First-principles data

Compound, Symmetry, System, Theory, Remark, Result, expt.
Sr3V2O8, R-3m, "+2.4% uniaxial strain along [0001], other dimensions held", DFT (PBEsol), -, effective mass of electrons 2.02 m₀, -
NbTiC2, R-3m, -, DFT (PBE), -, formation energy from the elements -0.79 eV/atom, -
CoPb2Se2Te, P3m1, -, DFT (r2SCAN), doubtful: it includes the strain energy of another functional's geometry, formation energy from the elements -0.28 eV/atom, -
alpha-Ti, -, -1.6% biaxial strain in the (10-10) plane, DFT (LDA), -, average volume per atom 15.8 Å^3/atom, unstrained Ti (P63/mmc): volume = 17.66 Å³/atom (diffraction)
PtSe2, -, sheet, GFN1-xTB (tight binding), -, mean 2D Young's modulus 46.34 N/m, -
AlGaNP, Pmm2, -, DFT (r2SCAN), doubtful, density of states N(E) averaged over approximately E_F ± 0.2 eV 0.017 states/eV per atom, -
AgLi7O4, R-3m, -, DFT (PBEsol), -, calculated band gap 2.15 eV, -
SnTi2Ba3O9, P4/mmm, at 4 GPa, DFT (PBEsol), -, effective mass of electrons 0.63 m₀, -